First-principles data

Ca2ZnO3 (P-3m1)
functional: hybrid DFT (HSE06)
atomic volume: 12.4 Å³/atom

Na4Cu2PSb (Amm2)
functional: PET-OMat-S (machine-learned potential)
atomic volume: 22.4 Å³/atom

Sr2CoGe (R3m), [0001] axis strained uniaxially by -1%
functional: DFT (r2SCAN)
atomic volume: 30.6 Å³/atom

Sc6Sn2O (P-3m1)
functional: BEEF-vdW
atomic volume: 20.0 Å³/atom

Na4Ga3Ge (Pmm2)
functional: DFT (r2SCAN)
remark: doubtful: it relaxed to a cell whose proportions differ from the given one's by over 8%
atomic volume: 26.3 Å³/atom

Ag3VS3Te (R3m)
functional: hybrid DFT (HSE06)
atomic volume: 28.8 Å³/atom

Na2NiO2 (Immm), -0.5% biaxial strain in the (100) plane
functional: DFT (r2SCAN)
atomic volume: 12.0 Å³/atom
observed: unstrained Na2NiO2 (Cmc21): volume = 11.84 Å³/atom (diffraction)

Hg4As3P5 (P1)
functional: DFT (PBEsol)
atomic volume: 24.4 Å³/atom